Calculated properties

At the DFT-PBEsol level, ZnTa2O6 (zinc tantalate) in No. 136 shows a hole effective mass (harmonic mean over directions) of 1.891 mₑ, a Voigt–Reuss–Hill shear modulus of 84.76 GPa, a Young's modulus (Voigt–Reuss–Hill average) of 222.8 GPa, a C11 of 251.5 GPa and a C12 of 166.2 GPa.

At the DFT-r2SCAN level, Sc4Ti2MgZnN2 in I4/mmm shows an electronic DOS in a window of about ±0.2 eV centered on the Fermi energy of 0.501 states/eV per atom.

At the DFT-r2SCAN level, InGa2As3 in C222 shows a formation energy per atom of -0.4 eV/atom.

At the DFT-PBEsol level, TiHf2CN2 in No. 107 shows a bulk modulus of 269 GPa.

According to DFT-r2SCAN, YZnSi in I41md (on the lattice of LaZnSi) has a mean nearest-neighbour distance of 2.706 angstrom and an avg. NN distance at the Y site (12 neighbors) of 3.264 angstrom.

According to MACE-MPA-0 (machine-learned potential), RhIn2 in No. 36 (ε_[001] = -1.5%, uniaxial) has an atomic volume of 23 A^3/atom.

According to DFT-r2SCAN, In4GaAs4Sb in No. 160 (lattice parameters set to In4GaP4Sb values) has a lowest zone-centre optic mode frequency (negative when imaginary) of 22.71 cm⁻¹.

At the SOGGA11 level, In2Ga2N3Sb in No. 160 (at a pressure of 16 GPa) (remark: doubtful) shows an electronic DOS in a window of about ±0.2 eV centered on the Fermi energy of 0.180 states/eV per atom.

At the MS2 level, Sr2ScAgO4 in No. 123 (remark: doubtful: it includes the strain energy of another functional's geometry) shows a formation energy per atom of -2.5 eV/atom.

At the DFT-HSE06 level, BN in Fmm2 (+2% biaxial strain in the (010) plane) shows a calculated lowest direct band-gap energy E_dir of 5.733 eV. Measurements on BN (hexagonal layered, P63/mmc) find a smallest direct gap of 6.36 eV (film, 300 K, photocurrent excitation spectroscopy).

According to mBJ, SrCa3Te2S2 in No. 65 (biaxial ε∥ = +0.75%, (001) plane) has a calculated lowest direct band-gap energy E_dir of 2.503 eV.

At the r²SCAN+D3(BJ) level, ordered Sr0.25Ca0.75S in No. 123 (ε_[110] = -1.5%, uniaxial) (remark: without LO-TO splitting) shows an ω_max(Γ) of 294 cm⁻¹.